Crystal, Symmetry, Method, Theoretical electronic band gap [eV], lab value
Al2B2C, P63/mmc, r2SCAN, 0.0, -
CdBiO2I, P4mm, G0W0 with spin-orbit coupling, 2.8, "CdBiO2I (alloy, I4/mmm): band gap = 2.52 eV (nanostructure, optical absorption edge)"
CuCsS2, Immm, r2SCAN, 0.0, -
LaLuO3, R3c, HSE06, 5.8, "LaLuO3 (Pnma): optical gap = 5.6 eV (at an unstated temperature, on a single crystal)"
Ba2FeSbO6, Fm-3m, r2SCAN, 1.6, -
MnZnLu2O6, P21/c, r2SCAN, 2.5, -
BeCs2SiO4, Cm, HSE06, 5.0, -
CaC2-type YbC2, -, r2SCAN, 0.0, -
CrN2H6F3, C2/m, r2SCAN+rVV10, 3.0, -
ZrRbCsF6, R3, r2SCAN, 7.9, -
LuNaSe2, R-3m, HSE06, 2.8, -
InAl4P5, Pna21, r2SCANh, 2.7, -
Ta2Hf2Sr2O11, P21/c, HSE06, 5.2, -
ZrSc2S5, C2/m, HSE06, 2.0, -
BOF, I4mm, r2SCAN0, 10.1, -
PbSO3, R3m, r2SCAN+rVV10, 2.7, -
CoS, F-43m, r2SCANh, 2.2, -
Be3O2F2, P-4m2, r2SCAN+rVV10, 8.7, -
Li3Mn2GeP, P4mm, r2SCAN, 0.3, -
PtSiS, Pca21, HSE06, 1.8, -
SnInGd2Li2, P-4m2, r2SCAN, 0.0, -
SnGa2BaS6, P1, HSE06, 3.4, -
TlOCl, Pmmn, HSE06, 1.9, -
Pd2CsSb2, C2/m, r2SCAN+rVV10, 0.0, -